crystal & symmetry & case & functional & volume [Å³ per atom] & experimental value \\
\hline
Ni₂CoSi₆ & P3̄m1 & - & DFT-r2SCAN & 12.7 & - \\
Bi₂Se₃ & Pnma & -4.5% biaxial strain in the (010) plane & GFN1-xTB (tight binding) & 24.2 & unstrained Bi2Se3 (Pnma): volume 28.11 Å³/atom (diffraction) \\
Ba2BiSbO6 & R-3 & - & MACE-MPA-0 (machine-learned potential) & 16.3 & volume 15.66 Å³/atom (diffraction) \\
face-centered cubic W & - & - & DFT-PBE & 16.4 & W (Im-3m): volume 15.85 Å³/atom (298 K, diffraction) \\
AlCuCo₆ & P4/mmm & - & MACE-MPA-0 (machine-learned potential) & 11.3 & - \\
NaNiSe2 & C2/c & +2% biaxial strain in the (001) plane & DFT-PBE & 22.9 & - \\
YGd₂O₂ & I4/mmm & - & MACE-MPA-0 (machine-learned potential) & 25.7 & - \\
Pb5Ge3Si2 & Cm & - & DFT-PBE & 32.1 & - \\
YAgCs₂Cl₆ & Fm3̄m & -1% biaxial strain in the (001) plane & SevenNet-l3i5 (machine-learned potential) & 31.8 & - \\
ZrLa₂PbO₆ & I4̄2m & - & SevenNet-l3i5 (machine-learned potential) & 17.2 & - \\
Al₂O₃ & R3̄ & +2% uniaxial strain along [0001] & PBE+D3(BJ) & 9.2 & unstrained Al2O3 (R-3c): volume 8.50 Å³/atom (diffraction) \\
Al₂S₃ & R3̄c & +1% biaxial strain in the (0001) plane & SevenNet-l3i5 (machine-learned potential) & 17.8 & - \\
ordered Ge₀.₂Si₀.₈ & R3m & +2% uniaxial strain along [0001] & DFT-PBE & 21.3 & - \\
ordered Mg₀.₅Zn₀.₅SiN₂ & Pc & - & PET-MAD-S 1.6 (machine-learned potential) & 10.5 & - \\
ordered PbTe₀.₂₅Se₀.₇₅ & Pm3̄m & -1.2% uniaxial strain along [111] & PET-MAD-S 1.6 (machine-learned potential) & 31.0 & - \\
AlCu₂Ag & P3m1 & at 5 GPa & EAM (force field) & 13.9 & - \\